Computed values

Formula & Space group & Case & Functional & Remark & Result & expt. \\
\hline
trigonal BiSb2Te3 & P-3m1 & - & vdW-DF-cx & - & atomic volume 33 A^3/atom & - \\
VCu7 & Fm-3m & - & GGA-PBEsol & - & near-Fermi-level density of states (DOS, window half-width ≈ 0.2 eV) 0.644 states/eV per atom; degree of spin polarisation around E_F 25.34 %; Voigt–Reuss–Hill shear modulus 49.73 GPa; isotropic Young's modulus in the Voigt–Reuss–Hill (VRH) scheme 135.1 GPa; elastic tensor component C11 189.6 GPa; elastic tensor component C12 144.2 GPa & - \\
Hg3Zn3SSe5 & P3m1 & - & PET-MAD-S 1.6 (machine-learned potential) & - & wavenumber of the lowest-lying optical phonon at the Brillouin zone centre (negative if imaginary) 18.13 cm-1 & - \\
monoclinic lanthanum disilicate (La2Si2O7) & C2/m & - & MS1 & - & atomic volume 15 A^3/atom & La2Si2O7 (P-1): volume = 13.17 Å³/atom (diffraction) \\
cubic GeIr2Mn & Fm-3m & lattice parameters set to ZnIr2Ge values & PET-OMat-S (machine-learned potential) & - & elastic tensor component C11 143.9 GPa; elastic tensor component C12 228.8 GPa; elastic tensor component C44 73.96 GPa & - \\
rhombohedral As7BGa5In & R3m & - & PET-OMAD-S (machine-learned potential) & without LO-TO splitting & highest phonon wavenumber at q = 0 (without LO–TO splitting) 611 cm-1 & - \\
orthorhombic Ca2O4V & Pbam & AFM stacking of FM (010) layers & LDA+U & - & net magnetic moment μ 0.0 μB per atom & - \\
orthorhombic Ca2Pd2Zn & Immm & +5.4% shear deformation between [010] and [100] & MACE-MPA-0 (machine-learned potential) & - & strain energy per atom 6.749 meV per atom; shear stress σ_s 1.838 GPa & - \\
monoclinic Cd4O5Sr & C2/m & - & r²SCAN & - & theoretical band gap 0.9 eV & - \\
orthorhombic AuO7S2Ta & Cmcm & - & vdW-DF2 & - & median photon energy of the optical transitions 6.821 eV & - \\
hexagonal AgAl3 & P6_3/mmc & - & SevenNet-l3i5 (machine-learned potential) & - & E_f 0.1 eV per atom & - \\
trigonal Mo2S5SnTe & P3m1 & - & rev-vdW-DF2 & without LO-TO splitting & highest phonon wavenumber at q = 0 (without LO–TO splitting) 420 cm-1 & - \\
tetragonal CuGa2V & P4/mmm & - & GGA-PBEsol & - & bulk modulus B_0 151 GPa & - \\
L21 AgAuZn2 & - & - & HSE12 & - & atomic volume 16 A^3/atom & volume = 15.60 Å³/atom (diffraction) \\
monoclinic O5Si2Zn & C2/c & - & MACE-MPA-0 (machine-learned potential) & - & atomic volume 10 A^3/atom & - \\
Cd3Mg3S2Se4 & P3m1 & - & GGA-PBEsol & - & direction-averaged hole mass m_h (harmonic mean) 0.439 m₀ & - \\
B4AlP3As2 & Imm2 & - & GGA-PBEsol & - & bulk modulus B_0 134 GPa & - \\
Sc6Bi2SbTe3 & C2/m & - & PET-OMat-S (machine-learned potential) & - & atomic volume 26 A^3/atom & - \\
Co2AgNi & P4/mmm & - & GGA-PBEsol & - & E_f 0.3 eV per atom & - \\
monoclinic CrIr6Ru2 & C2/m & (001) in-plane biaxial strain of +1.6% & HSEsol & - & near-Fermi-level density of states (DOS, window half-width ≈ 0.2 eV) 0.682 states/eV per atom & - \\
K3AlF6 & I4/mmm & - & r²SCAN & - & average electron effective mass 0.59 m₀ & - \\
orthorhombic NO2SrTa & Ima2 & (001) in-plane biaxial strain of -3% & HSE & - & theoretical min. direct gap 1.837 eV; strain energy per atom 34.28 meV per atom; average in-plane stress (tensile positive) -13.47 GPa & unstrained NO2SrTa (I4/mcm): optical gap = 2.1 eV (powder, diffuse reflectance onset) \\
Zr4RuNi & P4/mmm & - & mBEEF & doubtful: it includes the strain energy of another functional's geometry & E_f -0.4 eV per atom & - \\
monoclinic S4Se2Sn2Zr & Cm & uniaxially strained by +2.4% along [010] & DFT-LDA & - & theoretical band gap 0.5 eV & - \\